Simulation summary

With r2SCAN+SOC, we obtain for Ag2B2S2TeSe (C2) an average volume per atom of 18.5 Å³ per atom. Calculations on LiHg2InSe2S2 (P-4) (+2% biaxial strain in the (001) plane) with r2SCAN yield an average volume per atom of 26.3 Å³ per atom. With PBEsol, we obtain for Cu$_{3}$MnNiPd$_{4}$ (Fmm2) (pressurized to 6 GPa) an average volume per atom of 12.5 Å³ per atom. Calculations on B$_{3}$In$_{2}$N$_{7}$Sb$_{2}$ (Imm2) with r2SCAN yield an average volume per atom of 11.4 Å³ per atom. Calculations on cubic perovskite SrNbO3 (Pm-3m) with PBEsol yield an average volume per atom of 13.0 Å³ per atom. When SrNbO3 (Pnma) is measured, the volume is 13.07 Å³/atom (diffraction). With MACE-MPA-0 (machine-learned potential), we obtain for ordered Ta$_{0.5}$Nb$_{0.5}$O$_{2}$ (Pmn2$_{1}$) an average volume per atom of 12.2 Å³ per atom. With PBEsol, we obtain for Hf4TiTa (Amm2) an average volume per atom of 20.0 Å³ per atom. Calculations on MnFe5Co6 (Cmmm) with PET-OMat-S (machine-learned potential) yield an average volume per atom of 10.3 Å³ per atom. With MACE-MPA-0 (machine-learned potential), we obtain for Cu$_{3}$GaZr$_{2}$ (Fmmm) an average volume per atom of 16.0 Å³ per atom. Calculations on MnPdP (P4/nmm) with r2SCAN+rVV10 (remark: doubtful) yield an average volume per atom of 14.9 Å³ per atom. With MACE-MPA-0 (machine-learned potential), we obtain for Nb5MoCo4 (P4/mmm) an average volume per atom of 14.9 Å³ per atom. With PBEsol, we obtain for C$_{2}$Ge$_{5}$Si$_{6}$Sn (R3m) (pressurized to 6 GPa) an average volume per atom of 17.7 Å³ per atom. With r2SCAN, we obtain for BiInO$_{2}$ (C2/c) an average volume per atom of 16.7 Å³ per atom. Calculations on Co$_{4}$IrTi (F$\bar{4}$3m) ([001] axis strained uniaxially by +1.2%) with PET-OMat-S (machine-learned potential) yield an average volume per atom of 12.3 Å³ per atom. With r2SCAN, we obtain for ThSi2-type Si$_{2}$Y an average volume per atom of 19.2 Å³ per atom. As measured, Si2Y (P6/mmm) has a volume of 17.71 Å³/atom (diffraction). With PBEsol, we obtain for AgCo$_{3}$Mo$_{3}$ (R3m) (pressurized to 8 GPa) an average volume per atom of 13.0 Å³ per atom. Calculations on Cu$_{8}$Ru (I4/mmm) with LDA yield an average volume per atom of 11.3 Å³ per atom. With HSE06, we obtain for Mo$_{4}$Nb$_{3}$Ru (P4/mmm) an average volume per atom of 16.0 Å³ per atom. With r2SCAN, we obtain for PdS (P6$_{3}$/mmc) an average volume per atom of 16.3 Å³ per atom. As measured, PdS (P42/m) has a volume of 17.07 Å³/atom (diffraction). With r2SCAN, we obtain for BaGeHgSr (P$\bar{4}$3m) an average volume per atom of 32.1 Å³ per atom. Calculations on AlCoMoRu (Pmmm) with r2SCAN yield an average volume per atom of 13.5 Å³ per atom. Calculations on Ag$_{3}$InSn$_{2}$ (P6/mmm) with r2SCAN yield an average volume per atom of 23.8 Å³ per atom. Calculations on AlCuO$_{8}$W$_{2}$ (P$\bar{3}$m1) with HSE06 yield an average volume per atom of 13.3 Å³ per atom. Calculations on FeMn$_{2}$Sn$_{3}$ (Cmmm) with HSE06 (remark: doubtful) yield an average volume per atom of 21.1 Å³ per atom. With PBEsol, we obtain for Co$_{2}$FePd$_{3}$ (Pmm2) ([001] axis strained uniaxially by -1.5%) an average volume per atom of 12.9 Å³ per atom. Calculations on RuCo2GeSi2 (Amm2) (+2% uniaxial strain along [001]) with SevenNet-0 (machine-learned potential) yield an average volume per atom of 12.0 Å³ per atom. With r2SCAN, we obtain for Ca$_{3}$O$_{6}$Se (R$\bar{3}$) an average volume per atom of 12.3 Å³ per atom. With rev-vdW-DF2, we obtain for ordered GeS$_{0.75}$Se$_{0.25}$ (Pmm2) an average volume per atom of 20.9 Å³ per atom. With PET-OMAD-S+D3(BJ) (machine-learned potential), we obtain for K2NiF4-type Ca$_{2}$GeO$_{4}$ (I4/mmm) ([110] axis strained uniaxially by +1.5%) an average volume per atom of 11.4 Å³ per atom. Experiment gives unstrained Ca2GeO4 (Pnma) a volume of 14.46 Å³/atom (295 K, diffraction). Calculations on B$_{2}$LaTi$_{2}$ (I4/mmm) with r2SCAN yield an average volume per atom of 17.2 Å³ per atom. With MACE-MPA-0 (machine-learned potential), we obtain for V2Ag5 (I4/mmm) (remark: doubtful: it relaxed to a cell whose proportions differ from the given one's by over 8%) an average volume per atom of 16.7 Å³ per atom. With PET-OMat-S (machine-learned potential), we obtain for TiNiGe (P-62m) (at 10 GPa) an average volume per atom of 13.2 Å³ per atom.